Task: estimate the DFT-LDA result for ZrCl3 [P63/mcm, no. 193] (remark: doubtful: the k-points may have missed a band edge, or a crossing of bands).
Answer: N(E) within ~0.2 eV of EF 0.356 states/eV per atom

Task: estimate the DFT (PBE) result for Cu4YLi [F-43m, no. 216].
Answer: volume 15.4 A^3/atom

Q: What does AM05 give for Sc2O3 [R-3c, no. 167] (P = 4 GPa)?
A: The volume is 11.3 A^3/atom.
In the lab, Sc2O3 (Ia-3) at ambient pressure shows a volume of 11.80 Å³/atom (diffraction).

Task: estimate the SevenNet-0+D3(BJ) (machine-learned potential) result for Sc6InN7 [Immm].
Answer: formation energy -1.81 eV per atom

Task: estimate the MACE-MPA-0 (machine-learned potential) result for MnAu2GeS4 [I-42m, no. 121].
Answer: volume 21.6 A^3/atom

Task: estimate the GLLB-SC result for cubic AlAs.
Answer: theoretical Eg 2.59 eV
Experiment gives AlAs (F-43m) a band gap of 2.16 eV.

Task: estimate the DFT (PBEsol) result for KBr [Pm-3m].
Answer: average high-frequency dielectric constant 2.978, polarization-averaged long-wavelength refractive index 1.726 and linear birefringence (e-ray index minus o-ray index) 0.000
In the lab, KBr (Fm-3m) shows an electronic permittivity of 2.42 and a refractive index of 1.5 (at 2500 nm).

Q: What does r2SCAN meta-GGA give for an ultrathin sheet of WS2 (+1% in-plane biaxial strain)?
A: The CBM depth below vacuum is 4.17 eV.

Q: What does DFT (PBEsol) give for Re2AuCuO8 [I-4, no. 82]?
A: The mass density is 8.060 g cm⁻³, the mean distance to the closest neighbouring atom is 1.825 Å, the cell length a is 5.563 Å, the lattice constant c is 10.13 Å and the mean distance d_avg of the 8 nearest atoms from the Cu site is 2.474 Å.

Task: estimate the DFT (PBEsol) result for GeSi4 [R3m, no. 160] ((0001)-plane biaxial strain: +1.5%).
Answer: volume 21.0 A^3/atom

Q: What does DFT (PBE) give for Ge2STe [Pm, no. 6] ((001)-plane biaxial strain: -1.6%)?
A: The E_strain is 4.301 meV atom⁻¹ and the mean in-plane normal stress in the tension-positive convention is -1.525 GPa.

Task: estimate the DFT (PBEsol) result for vacancy-ordered double perovskite HfCs2I6.
Answer: Hill-averaged shear modulus GH 6.04 GPa, Hill Young's modulus EH 15.30 GPa, single-crystal elastic constant C11 16.38 GPa, single-crystal elastic constant C12 8.18 GPa and single-crystal elastic constant C44 7.83 GPa